Q: What does r2SCAN+U give for W8CrSc7Sr16O48 [P-1] (remark: the magnetic order is undecided)?
A: The largest atomic moment is 2.36 μB, the magnetisation is 0.06 T and the lead of parallel spins over the best other order is -21 meV per magnetic atom.

Task: estimate the r²SCAN result for CaFe2B6 [Immm].
Answer: largest atomic moment 1.44 μB, magnetisation 0.00 T, size of the spin polarisation at Fermi level 0.00 % and lead of parallel spins over the best other order -66 meV per magnetic atom

Task: estimate the r2SCAN+U result for Zn4Cr3WP8O28 [P1] (remark: the magnetic order is undecided).
Answer: largest atomic moment 3.11 μB, magnetisation 0.19 T and lead of parallel spins over the best other order -3 meV per magnetic atom

Task: estimate the r²SCAN result for MoSnO4 [Cmmm] (remark: the magnetic order is undecided).
Answer: largest atomic moment 1.16 μB, magnetisation 0.33 T, size of the spin polarisation at Fermi level 100 % and lead of parallel spins over the best other order 4 meV per magnetic atom

Experimentally, FeLuO3 (Pnma) has a saturation magnetisation of 0.0119 T (orthorhombically distorted perovskite). Experimentally, FeLuO3 (P63cm) has an ordered moment of 2.84 μB (for Fe, at 6 K, by neutron diffraction, on a bulk sol-gel sample).
Task: estimate the r2SCAN+U result for orthorhombic FeLuO3 [Pnma].
Answer: largest atomic moment 3.93 μB, magnetisation 0.00 T and lead of parallel spins over the best other order -197 meV per magnetic atom

Q: What does HSE06 give for Rh7Mn6La2SbO24 [P-1] (remark: the magnetic order is undecided)?
A: The largest atomic moment is 4.08 μB and the magnetisation is 0.16 T.

Task: estimate the r²SCAN result for AlFe3Mn4 [P4/mmm].
Answer: largest atomic moment 3.39 μB, magnetisation 0.25 T and size of the spin polarisation at Fermi level 2 %

Task: estimate the r²SCAN result for Mn2Ge [Pnma].
Answer: largest atomic moment 3.78 μB, magnetisation 0.00 T, size of the spin polarisation at Fermi level 0.00 % and lead of parallel spins over the best other order -41 meV per magnetic atom

Task: estimate the r2SCAN+U result for V2HfO6 [C2/m].
Answer: largest atomic moment 0.73 μB, magnetisation 0.00 T and lead of parallel spins over the best other order -1 meV per magnetic atom

Measurements on UGe2 (Cmmm) find an ordered moment of 1.5 μB (orthorhombic, single crystal, for U) and a saturation magnetisation of 0.24 T.
Task: estimate the r²SCAN result for uranium digermanide [Cmmm].
Answer: largest atomic moment 2.19 μB, magnetisation 0.00 T, size of the spin polarisation at Fermi level 0.00 % and lead of parallel spins over the best other order -88 meV per magnetic atom

Task: estimate the r²SCAN result for GaY2C [P63/mmc].
Answer: largest atomic moment 0.09 μB, magnetisation 0.04 T and size of the spin polarisation at Fermi level 76 %

Q: What does r2SCAN+rVV10 give for Ta7S12 [C2/m] (remark: the magnetic order is undecided)?
A: The largest atomic moment is 0.44 μB, the magnetisation is 0.00 T, the size of the spin polarisation at Fermi level is 0.00 % and the lead of parallel spins over the best other order is 0.0 meV per magnetic atom.

Q: What does r2SCAN+U+rVV10 give for CuLi3F6 [R-3] (remark: the magnetic order is undecided)?
A: The largest atomic moment is 1.23 μB, the magnetisation is 0.00 T and the lead of parallel spins over the best other order is -1 meV per magnetic atom.

Task: estimate the r²SCAN result for α-Sn3Co.
Answer: largest atomic moment 1.02 μB, magnetisation 0.00 T, size of the spin polarisation at Fermi level 0.00 % and lead of parallel spins over the best other order -30 meV per magnetic atom

Q: What does r²SCAN give for CaCu5-type lanthanum pentanickel?
A: The largest atomic moment is 0.49 μB, the magnetisation is 0.25 T, the size of the spin polarisation at Fermi level is 56 % and the lead of parallel spins over the best other order is 25 meV per magnetic atom.

Q: What does r²SCAN give for full-Heusler GaVFe2?
A: The largest atomic moment is 2.19 μB, the magnetisation is 0.00 T and the size of the spin polarisation at Fermi level is 0.00 %.

Q: What does r²SCAN give for V2CuAg2BaO8 [P-1]?
A: The largest atomic moment is 0.68 μB, the magnetisation is 0.00 T and the lead of parallel spins over the best other order is -1 meV per magnetic atom.

Experimentally, Fe5Si3 (P63/mcm) has an ordered moment of 1.05 μB (D8_8 (Mn5Si3 type), for Fe, 0 K, 4d site) and a saturation magnetisation of 0.75 T.
Q: What does r²SCAN give for η-Fe5Si3?
A: The largest atomic moment is 2.45 μB, the magnetisation is 0.00 T, the size of the spin polarisation at Fermi level is 0.00 % and the lead of parallel spins over the best other order is -11 meV per magnetic atom.

Q: What does r²SCAN give for Y5W2O12 [C2/m] (remark: the magnetic order is undecided)?
A: The largest atomic moment is 0.16 μB, the magnetisation is 0.00 T and the lead of parallel spins over the best other order is 0.0 meV per magnetic atom.

Q: What does r²SCAN give for Ga4Co5Fe [R-3m]?
A: The largest atomic moment is 3.03 μB, the magnetisation is 0.00 T, the size of the spin polarisation at Fermi level is 0.00 % and the lead of parallel spins over the best other order is -5 meV per magnetic atom.

Q: What does r²SCAN give for Pb15Zr16VO48 [P1]?
A: The largest atomic moment is 0.83 μB and the magnetisation is 0.01 T.

Q: What does r²SCAN give for Nb15IrS32 [P1] (remark: the magnetic order is undecided)?
A: The largest atomic moment is 0.25 μB, the magnetisation is 0.00 T and the size of the spin polarisation at Fermi level is 0.00 %.

Task: estimate the r²SCAN result for Ni2Sc7Te2 [Imm2] (remark: the magnetic order is undecided).
Answer: largest atomic moment 0.09 μB, magnetisation 0.03 T, size of the spin polarisation at Fermi level 9 % and lead of parallel spins over the best other order 1 meV per magnetic atom

Q: What does r²SCAN give for Fe3Co5 [Cmmm]?
A: The largest atomic moment is 3.05 μB, the magnetisation is 2.35 T, the size of the spin polarisation at Fermi level is 58 % and the lead of parallel spins over the best other order is 139 meV per magnetic atom.